First-principles data

compound; symmetry; system; functional; incompressibility [GPa]; lab value
ordered Sn₀.₅Si₁.₅GeC; Cmm2; -; PET-OMat-S (machine-learned potential); 93; -
In-Pb compound In₃Pb; Cmmm; -; DFT (r2SCAN); 42; -
hcp silver; -; initial structure: hcp; DFT-PBEsol; 117; Ag (Fm-3m): bulk modulus 104 GPa (single crystal, 300 K, ultrasonic pulse-echo)
MgMnSe2; Cm; -; PET-OMat-S+D3(BJ) (machine-learned potential); 51; -